First-principles data

Q: What does PBE+D3(BJ) give for HfSeTe (space group P-6m2)?
A: The mass density is 8.073 g cm⁻³, the avg. NN distance rNN is 2.789 Å, the length of lattice vector a is 3.716 Å, the c lattice constant is 13.24 Å and the average distance from the Hf site to its 6 nearest neighbors is 2.789 Å.

Task: estimate the PET-OMat-S (machine-learned potential) result for LaFeO2S (space group P4/mmm).
Answer: atomic volume 15.3 Å^3/atom

Q: What does DFT (PBE) give for ordered Sn0.1Si0.4Ge0.5 (space group I-4m2)?
A: The length of lattice vector a is 4.037 Å, the c lattice constant is 28.68 Å, the mass density is 4.221 g cm⁻³ and the avg. NN distance rNN is 2.458 Å.

Task: estimate the DFT (PBEsol) result for B4SbP3 (space group P-43m).
Answer: atomic volume 12.9 Å^3/atom

Q: What does DFT (r2SCAN) give for HgZnSe2 (space group P3m1) (at 1.5 GPa) (remark: doubtful: so small a gap may close between the k-points)?
A: The theoretical band-gap energy is 0.05 eV.

Task: estimate the WC result for LiRhSc2 (space group Fm-3m) (remark: without LO-TO splitting).
Answer: highest optical phonon frequency at Γ 399 cm⁻¹

Task: estimate the DFT (PBE) result for VMoN2 (space group P-6m2) (+1.5% [11-20] uniaxial strain).
Answer: theoretical band-gap energy 0.00 eV

Q: What does DFT (PBE) give for Ta5Ge3 (space group I4/mcm) (+0.5% [110] uniaxial strain)?
A: The average transverse strain is -0.141 %.

Q: What does DFT (PBEsol) give for TlInSeTe (space group Ima2) (+1% equibiaxial strain in (010))?
A: The harmonic average of the effective mass of holes over crystal directions is 0.323 m_0, the E_strain is 0.791 meV per atom and the average in-plane normal stress (+ tensile, − compressive) is 0.543 GPa.

Q: What does MACE-MPA-0 (machine-learned potential) give for Hg3SeTe2 (space group I-4m2) (constrained to the Cd3SeTe2 lattice)?
A: The bulk modulus B is 39 GPa.

Q: What does DFT (r2SCAN) give for Sr2LaCr2O7 (space group I4mm)?
A: The largest single-site spin moment (m_max) is 2.520 μB.

Q: What does DFT (PBE) give for Sr2LaRuO6 (space group R-3)?
A: The atomic volume is 15.1 Å^3/atom.

Q: What does WC give for ordered Ge0.5Si0.5O2 (space group P6_3) (external pressure of 9 GPa)?
A: The harmonic average of the effective mass of holes over crystal directions is 1.905 m_0.

When CoNi3 (alloy, Fm-3m) is measured, the ordered moment is 1.9 μB (for Co, neutron diffuse scattering).
Task: estimate the MS2 result for CoNi3 (space group Cmmm).
Answer: density of states within about 0.2 eV of the Fermi energy 0.342 states/eV per atom, average vF 5.676 10⁵ m/s, spin polarisation of the electronic states near the Fermi level -9.82 % and largest single-site spin moment (m_max) 1.696 μB

Task: estimate the PBE+U result for KNiInF6 (space group Imma).
Answer: heat of formation -2.73 eV/atom

Q: What does DFT (PBE) give for Al4SbAs3 (space group P-43m) (-1.5% uniaxial strain along [001])?
A: The harmonic average of the effective mass of holes over crystal directions is 0.191 m_0, the E_strain is 1.163 meV per atom and the uniaxial stress (tension positive) is -0.963 GPa.

Experimentally, GeTe (Fm-3m) has a volume of 27.16 Å³/atom (diffraction).
Q: What does DFT-LDA give for GeTe (space group F-43m)?
A: The atomic volume is 35.7 Å^3/atom.

Experiment gives SiO2 (P42/mnm) a volume of 7.75 Å³/atom (diffraction).
Task: estimate the DFT (PBE) result for stishovite (SiO2) (space group P42/mnm).
Answer: atomic volume 8.1 Å^3/atom

Q: What does rSCAN give for Sn2Se3Te (space group P3m1) (remark: doubtful: it includes the strain energy of another functional's geometry)?
A: The heat of formation is -0.10 eV/atom.

Task: estimate the HSE06@PBE result for Rb3GaO3 (space group C2/m).
Answer: theoretical band-gap energy 4.26 eV

Task: estimate the DFT (PBE) result for ScTaV4 (space group F-43m).
Answer: heat of formation 0.11 eV/atom

Q: What does GFN1-xTB (tight binding) give for AlB6N4P3 (space group Cm)?
A: The density of states within about 0.4 eV of the Fermi energy is 0.188 states/eV per atom.

Q: What does PBE+SOC give for face-centered cubic Pt?
A: The density of states within about 0.2 eV of the Fermi energy is 1.571 states/eV per atom and the average vF is 4.101 10⁵ m/s.

Q: What does DFT (PBE) give for Hf2TiNbN4 (space group Pmn2_1) (-2% equibiaxial strain in (001))?
A: The longest Ti bond length in the first coordination shell is 2.251 Å and the strain perpendicular to the (001) plane is 1.171 %.